crystal; space group; case; functional; remark; result; experiment
Ge3Si7; Cm; Bi substituting for Ge (site 1 of 3), 1 in 9; DFT-PBE; doubtful: the k-points may have missed a band edge, or a crossing of bands; "computed largest energy gap near the Fermi level 0.474 eV; computed electronic gap between occupied and empty levels 0.000 eV"; Si0.70Ge0.30 (alloy, amorphous): optical gap = 1.5 eV (film, hydrogenated (a-Si1-xGex:H))
Ac2O2BrCl; P4mm; I substitutional on Cl (I_{Cl}), 1 out of 4; DFT (LDA); -; "computed largest energy gap near the Fermi level 4.032 eV; computed electronic gap between occupied and empty levels 4.032 eV"; -
cubic BP; -; neutral P vacancy (V_{P}), 32 atoms per supercell; HSEsol; doubtful; "computed largest energy gap near the Fermi level 1.125 eV; total spin moment per cell 1 μB"; undoped BP (F-43m): band gap = 2.0 eV (298 K)
ordered Hf0.5Zr0.5O2; P2_1/m; -; HSE06@PBE; -; "computed largest energy gap near the Fermi level 6.251 eV; computed electronic gap between occupied and empty levels 6.251 eV"; -
In2AlPAs2; Cm; neutral P vacancy (V_{P}), 30 atoms per supercell; DFT-r2SCAN; -; "computed largest energy gap near the Fermi level 0.709 eV; computed electronic gap between occupied and empty levels 0.000 eV"; -
GeBrI; P3m1; neutral Br vacancy (V_{Br}), 27 atoms per supercell; DFT-HSE06; -; "computed largest energy gap near the Fermi level 1.142 eV; computed electronic gap between occupied and empty levels 0.482 eV; total spin moment per cell 1 μB; maximum site-projected spin moment 0.114 μB"; -
Ge3Si3N8; P-6; -; DFT-HSE06; -; "computed largest energy gap near the Fermi level 5.020 eV; computed electronic gap between occupied and empty levels 5.020 eV"; -
stishovite (SiO2); P42/mnm; Sb substituting for Si, 1 in 8; r²SCAN+D3(BJ)-ATM; -; "computed largest energy gap near the Fermi level 2.929 eV; computed electronic gap between occupied and empty levels 0.000 eV"; undoped SiO2 (P42/mnm): optical gap = 8.75 eV (single crystal, 290 K, optical absorption threshold)
chalcopyrite AgInS2; I-42d; -; TPSS; -; "computed largest energy gap near the Fermi level 0.550 eV; computed electronic gap between occupied and empty levels 0.550 eV"; band gap = 1.91 eV (chalcopyrite, 300 K, direct, photoconductivity)
TiSi3O8; Cmmm; -; DFT-PBEsol; -; "computed largest energy gap near the Fermi level 1.742 eV; computed electronic gap between occupied and empty levels 1.742 eV"; -
Ga3AlO6; Cm; -; HSE06@PBE; -; "computed largest energy gap near the Fermi level 4.502 eV; computed electronic gap between occupied and empty levels 4.502 eV"; Al0.5Ga1.5O3 (alloy, monoclinic beta, C2/m): band gap = 5.15 eV (film, XPS energy loss onset)
NaCo5O3F5; Cm; neutral Co vacancy (V_{Co}) (next to 4 F and 2 O), 28 atoms per supercell; DFT-HSE06; not the ground state; "computed largest energy gap near the Fermi level 0.716 eV; computed electronic gap between occupied and empty levels 0.716 eV; total spin moment per cell 27 μB; maximum site-projected spin moment 2.989 μB"; -